wadeite-type K2TiSi3O9: calculated and measured properties

Volume. Calculations give 13.3 Å³/atom with HSE, 13.1 Å³/atom with r2SCANh, 13.02 Å³/atom with r2SCAN+rVV10 and 13.19 Å³/atom with r²SCAN. In the lab it is 13.16 Å³/atom (diffraction) and 13.14 Å³/atom (diffraction).

Formation energy. Calculations give -3.011 eV/atom with r2SCAN+rVV10, -2.844 eV/atom with HSE, -2.968 eV/atom with r²SCAN and -2.995 eV/atom with r2SCANh. Experiment gives -4395.1 kJ/mol, or -3.0368 eV/atom (formation enthalpy, wadeite, 298 K, drop-solution calorimetry).